Calculated properties

Within DFT-r2SCAN, BaMg(BF₄)F₃ in R3̄ is found to have a magnetization M of 0.0 μ_B/atom.
CsNi2F6 in Fd-3m was studied in r²SCAN+U, where its calculated band gap Eg equals 0.0 eV.
Within r²SCANh, plumbous fluoride in P6₃mc is found to have a calculated band gap Eg of 5.3 eV. Experiment gives PbF2 (Fm-3m) a band gap of 5.84 eV (298 K, reflectance).
Within DFT-r2SCAN, Li₄CrN₃ in C2/m is found to have a heat of formation of -0.7 eV atom⁻¹.
NaIn₅Se₄S₄ in F4̄3m was studied in r²SCAN+rVV10, where its heat of formation equals -0.8 eV atom⁻¹.
Within DFT-HSE06, Ba₂FeWO₆ in P4mm is found to have a calculated direct band gap of 2.07 eV and a crystallographic density Dx of 7.30 g/cc.
Pr₂Mo₂O₇ in I4₁/a was studied in r²SCAN+U (remark: 4f moments left out), where its largest local moment equals 1.18 μB, its net magnetization equals 0.32 T and its energy advantage of parallel spin alignment over the best alternative arrangement equals 23 meV per magnetic atom.
Na₂CuTaSe₄ in P4̄2m was studied in DFT-r2SCAN, where its mean atomic volume equals 36 Å³/atom.
Th₃NiAs₆ in P2₁/m was studied in DFT-r2SCAN, where its heat of formation equals -1.1 eV atom⁻¹.
Within DFT-r2SCAN, iron(II) orthosilicate in Pnma is found to have a crystallographic density Dx of 4.46 g/cc, a signed distance to the hull of all other phases (positive above) of 105 meV per atom and an E_coh per atom of 5.63 eV atom⁻¹. Experimentally, it has a density of 4.3928 g/cm³ (fayalite (olivine type), 298 K, X-ray density, X-ray diffraction).
Within r²SCAN+U+rVV10, RbMnO₂ in P2₁/m is found to have a largest local moment of 3.26 μB, a net magnetization of 0.00 T and an energy advantage of parallel spin alignment over the best alternative arrangement of -52 meV per magnetic atom.
Within LAK, LiBeP in P4/nmm is found to have a magnetization M of 0.0 μ_B/atom.
Within DFT-r2SCAN, V₂As in Pmmn is found to have a magnetization M of 0.0 μ_B/atom.
PbF₃ in P4₂/mcm was studied in r²SCAN+rVV10, where its magnetization M equals 0.0 μ_B/atom.
Within DFT-r2SCAN, Li2NiO3 in C2/m is found to have a crystallographic density Dx of 4.24 g/cc, a signed distance to the hull of all other phases (positive above) of -81 meV per atom and an E_coh per atom of 4.39 eV atom⁻¹.
KZnScTe₃ in Cmcm was studied in DFT-r2SCAN, where its crystallographic density Dx equals 4.69 g/cc, its signed distance to the hull of all other phases (positive above) equals 9 meV per atom and its E_coh per atom equals 3.36 eV atom⁻¹.